{"compound": "WSb2Se5", "space_group": "P312", "method": "r2SCAN+rVV10", "volume per atom [Å3/atom]": 25}
{"compound": "Fe3Al8", "space_group": "Cmcm, orthorhombic", "method": "r²SCAN", "volume per atom [Å3/atom]": 14}
{"compound": "NiFe2O4", "space_group": "I2_12_12_1, orthorhombic", "method": "r2SCAN+U", "volume per atom [Å3/atom]": 10}
{"compound": "LaAuS", "space_group": "P6_3/mmc, hexagonal", "method": "r2SCAN+rVV10", "volume per atom [Å3/atom]": 23}
{"compound": "Al2SiO5", "space_group": "C2, monoclinic", "method": "r²SCAN", "volume per atom [Å3/atom]": 12, "observed": "Al2SiO5 (P-1): volume = 9.17 Å³/atom (298 K, diffraction)"}
{"compound": "In4Sn3O12", "space_group": "R3, rhombohedral", "method": "r²SCAN", "volume per atom [Å3/atom]": 12}
{"compound": "ZrWSe4", "space_group": "P1", "method": "r2SCAN+rVV10", "volume per atom [Å3/atom]": 23}
{"compound": "CaZrWN4", "space_group": "P-1, triclinic", "method": "r²SCAN", "volume per atom [Å3/atom]": 15}
{"compound": "ZrMnB4", "space_group": "P6/mmm, hexagonal", "method": "r²SCAN", "volume per atom [Å3/atom]": 9}
{"compound": "HfVMnC", "space_group": "I4mm, tetragonal", "method": "r²SCAN", "volume per atom [Å3/atom]": 13}
{"compound": "Co3Ge", "space_group": "P6_3/mmc, hexagonal", "method": "r²SCAN", "volume per atom [Å3/atom]": 11}
{"compound": "Mn4ZnGa3", "space_group": "C2, monoclinic", "method": "r²SCAN", "volume per atom [Å3/atom]": 14}
{"compound": "Pt17P22", "space_group": "C2/c", "system": "no spin", "method": "r2SCAN+rVV10", "volume per atom [Å3/atom]": 16}
{"compound": "BiVO4", "space_group": "C2/c, monoclinic", "method": "r²SCAN", "volume per atom [Å3/atom]": 12, "observed": "BiVO4 (Pbcn): volume = 13.44 Å³/atom (diffraction)"}
{"compound": "K2HgSn", "space_group": "Cmcm", "method": "r2SCAN+rVV10", "volume per atom [Å3/atom]": 36}
{"compound": "YFe2B2", "space_group": "I4/mmm, tetragonal", "method": "PBEsol", "volume per atom [Å3/atom]": 12}
{"compound": "ScZr2Nb2Mn4Fe4Al2", "space_group": "I-4, tetragonal", "method": "r²SCAN", "volume per atom [Å3/atom]": 15}
{"compound": "BiMnRhSe4", "space_group": "P2/c, monoclinic", "method": "r2SCAN+rVV10", "volume per atom [Å3/atom]": 22}
{"compound": "CoAu2Mo2Te5", "space_group": "P2_1/m, monoclinic", "method": "r2SCAN+rVV10", "volume per atom [Å3/atom]": 23}
{"compound": "Ta2CO7", "space_group": "P-1", "method": "r2SCAN+rVV10", "volume per atom [Å3/atom]": 12}
{"compound": "Cu2Pd3Te4", "space_group": "P-3m1, trigonal", "method": "r2SCAN+rVV10", "volume per atom [Å3/atom]": 21}
{"compound": "SiB2O5", "space_group": "Cmc21", "method": "r²SCAN", "volume per atom [Å3/atom]": 8}
{"compound": "Sr3MnTc2O9", "space_group": "C2/c, monoclinic", "method": "r2SCAN+U", "volume per atom [Å3/atom]": 12}
{"compound": "TiNb3S6", "space_group": "Cmc2_1, orthorhombic", "method": "PBEsol", "volume per atom [Å3/atom]": 17}
{"compound": "HfTiMn4", "space_group": "R3m, rhombohedral", "method": "r²SCAN", "volume per atom [Å3/atom]": 15}
{"compound": "YF3", "space_group": "P63/m", "system": "no spin", "method": "r2SCAN+rVV10", "volume per atom [Å3/atom]": 13, "observed": "YF3 (Pnma): volume = 11.96 Å³/atom (diffraction)"}
{"compound": "Al2O3", "space_group": "R-3m, rhombohedral", "method": "r²SCAN", "volume per atom [Å3/atom]": 11, "observed": "Al2O3 (R-3c): volume = 8.48 Å³/atom (diffraction)"}
{"compound": "CoZrRuO6", "space_group": "Pna2_1, orthorhombic", "method": "r2SCAN+U", "volume per atom [Å3/atom]": 10}
{"compound": "Ga5Ge2", "space_group": "C2/m, monoclinic", "method": "r²SCAN", "volume per atom [Å3/atom]": 25}
{"compound": "C3Sb5As", "space_group": "P-3", "method": "r2SCAN+rVV10", "volume per atom [Å3/atom]": 23}
{"compound": "Mg2BeSi3N6", "space_group": "Cc", "method": "r²SCAN", "volume per atom [Å3/atom]": 10}
{"compound": "Mg3Sb2As4", "space_group": "R-3m, rhombohedral", "method": "r2SCAN+rVV10", "volume per atom [Å3/atom]": 25}